Calculations on Ta$_{2}$NbCo$_{9}$ (space group P$\bar{3}$m1, trigonal) with DFT-LDA yield a density of states within about 0.4 eV of the Fermi level of 1.073 states/eV per atom.
With DFT-LDA, we obtain for Ga$_{2}$AlSb$_{3}$ (space group I$\bar{4}$m2, tetragonal) a bulk modulus of 56 GPa.
Calculations on Mg$_{4}$TeO$_{7}$ (space group F$\bar{4}$3m, cubic) with DFT (PBEsol) (remark: doubtful) yield a hole mass (harmonic mean over directions) of 2.115 m_e.
With DFT (PBE), we obtain for Ba$_{3}$C (space group P6$_{3}$/mcm, hexagonal) (+1% (0001) biaxial strain) a density of states within about 0.2 eV of the Fermi level of 0.949 states/eV per atom.
With PET-OMat-S (machine-learned potential), we obtain for Sr$_{2}$CuO$_{3}$ (space group Immm, orthorhombic) (+1% (001) biaxial strain) an energy relative to the unstrained cell of 1.479 meV/atom and a mean in-plane stress, positive in tension of 1.558 GPa.
With DFT (PBEsol), we obtain for TiTa2 (space group Fd-3m) a volume of 18.4 Å³ per atom.
Calculations on Ti$_{3}$Co$_{3}$Ge$_{2}$Si (space group P$\bar{6}$, hexagonal) with DFT (PBEsol) yield a lattice constant a of 6.033 Å, a lattice constant c of 3.726 Å, a density of 6.982 g/cm³, a mean distance to the nearest neighbour of 2.397 Å, a shortest distance from Ti to its first shell of neighbours of 2.558 Å and a longest distance from Ti to its first shell of neighbours of 2.677 Å.
Calculations on Ba$_{2}$YPaO$_{6}$ (space group Fm$\bar{3}$m, cubic) (under 2.5 GPa) with DFT (PBEsol) (remark: doubtful: the result may have an error that comes from the set-up or the analysis) yield a hole mass (harmonic mean over directions) of 0.955 m_e.
Calculations on V$_{4}$AlSe$_{8}$ (space group F$\bar{4}$3m, cubic) with WC yield a density of states within about 0.4 eV of the Fermi level of 0.411 states/eV per atom and a largest spin moment on one atom of 1.174 μB.
Calculations on MgZnSc4O8 (space group F-43m) with rigid-ion Morse (force field) yield a shear modulus (Hill average) of 72.80 GPa, a Young's modulus (Hill average) of 190.1 GPa, an elastic constant C11 of 241.8 GPa, an elastic constant C12 of 123.5 GPa and an elastic constant C44 of 83.64 GPa.
Calculations on ZnGePAs (space group P3m1, trigonal) with DFT (PBEsol) yield a density of 4.776 g/cm³, a mean distance to the nearest neighbour of 2.346 Å, a lattice constant a of 3.902 Å, a lattice constant c of 6.433 Å and a mean distance from the Ge site to its 4 nearest neighbours of 2.449 Å.
With MACE-MPA-0 (machine-learned potential), we obtain for RbMgScN$_{2}$ (space group P$\bar{4}$m2, tetragonal) an elastic constant C44 of 0.66 GPa and a Poisson's ratio (Hill average) of 0.335.
With DFT (PBEsol), we obtain for zinc-blende InN (under 4.5 GPa) a volume of 15.0 Å³ per atom. When InN (P63mc) at ambient pressure is measured, the volume is 15.39 Å³/atom (diffraction).
Calculations on CaSrSn2O6 (space group P4/mmm) with DFT-LDA yield a calculated band gap of 1.45 eV.
With DFT (PBE), we obtain for rock-salt SiC (space group Fm$\bar{3}$m, cubic) a density of states within about 0.2 eV of the Fermi level of 0.151 states/eV per atom, a mean Fermi velocity of 5.056 10⁵ m/s and an energy relative to the R3m structure of 743.0 meV/atom.
Calculations on ordered K$_{0.5}$Li$_{0.5}$TaO$_{3}$ (space group R3, rhombohedral) (-0.75% (0001) biaxial strain) with r2SCAN meta-GGA yield an energy relative to the unstrained cell of 0.868 meV/atom and a mean in-plane stress, positive in tension of -1.458 GPa.
With DFT (PBEsol), we obtain for ordered Ta$_{0.25}$Nb$_{0.75}$N (space group Pmm2, orthorhombic) a lowest optical phonon at the zone centre (negative if imaginary) of 180.9 cm⁻¹.
Calculations on Sn3GeO4 (space group C2/m) (+1.5% uniaxial strain along [001]) with rev-vdW-DF2 yield a volume of 17.4 Å³ per atom.
Calculations on cubic perovskite AgTaO$_{3}$ (-2% (001) biaxial strain) with DFT (PBE) yield a mean electron effective mass of 0.33 electron masses.
With DFT (PBE), we obtain for an atomically thin sheet of Zr$_{3}$SnS$_{8}$ an electron affinity of 6.53 eV.
Calculations on ordered Sn$_{0.5}$Si$_{0.5}$O$_{2}$ (space group Cmmm, orthorhombic) (+1.6% (001) biaxial strain) with DFT (PBEsol) (remark: without LO-TO splitting) yield a highest zone-center phonon frequency of 796 cm⁻¹.
With PET-OMat-S (machine-learned potential), we obtain for Nb$_{2}$TiTaO$_{8}$ (space group Cm, monoclinic) a bulk modulus of 161 GPa.
With MACE-MPA-0+D3(BJ) (machine-learned potential), we obtain for α-quartz BeF$_{2}$ ((0001) in-plane biaxial strain of +1.5%, no out-of-plane cell relaxation) a lowest optical phonon at the zone centre (negative if imaginary) of 86.04 cm⁻¹.
Calculations on TiAl (space group P$\bar{6}$m2, hexagonal) ((0001) in-plane biaxial strain of -3%, no out-of-plane cell relaxation) with DFT (PBEsol) yield a mean distance to the nearest neighbour of 2.759 Å, a shortest distance from Al to its first shell of neighbours of 2.759 Å and a longest distance from Al to its first shell of neighbours of 2.807 Å.
With DFT (PBEsol), we obtain for Mo$_{2}$Ni$_{3}$P (space group P6$_{3}$/mmc, hexagonal) ((10$\bar{1}$0) in-plane biaxial strain of -2.25%, no out-of-plane cell relaxation) a calculated band gap of 0.00 eV.
Calculations on ordered Cd$_{0.25}$Mg$_{0.5}$Zn$_{0.25}$O (space group Pm, monoclinic) (shear strain of +3.38% between the [010] and [001] directions) with MACE-MPA-0 (machine-learned potential) yield an energy relative to the unstrained cell of 1.448 meV/atom and a shear stress of 1.040 GPa.
Calculations on OsNi2Si (space group Fm-3m) with SevenNet-l3i5 (machine-learned potential) (remark: without LO-TO splitting) yield a highest zone-center phonon frequency of 167 cm⁻¹.
Calculations on Fe$_{2}$Pt$_{2}$PdNi$_{3}$ (space group Pmm2, orthorhombic) with EAM (force field) yield a bulk modulus of 183 GPa.
With rVV10, we obtain for GeGa$_{2}$Te$_{4}$ (space group R$\bar{3}$m, rhombohedral) a density of 5.997 g/cm³, a mean distance to the nearest neighbour of 2.854 Å, a lattice constant a of 4.152 Å, a lattice constant c of 40.21 Å and a mean distance from the Ga site to its 6 nearest neighbours of 2.961 Å.
With MACE-MPA-0 (machine-learned potential), we obtain for Au2In2SnSb (space group Pmm2) a formation energy of -0.16 eV per atom.
With DFT-LDA, we obtain for ordered Ge$_{0.75}$Sn$_{0.25}$ (space group P2$_{1}$/m, monoclinic) (-0.8% (001) biaxial strain) a volume of 24.2 Å³ per atom.
With DFT (PBE), we obtain for CaZnFe$_{4}$O$_{8}$ (space group R3m, rhombohedral) (-4.5% strain applied along the [1$\bar{1}$00] axis) (remark: doubtful: the cells may differ in a second way, such as a distortion that only some of them made, so their differences needn't come from the stated change) a net magnetic moment of 0.56 μB per atom.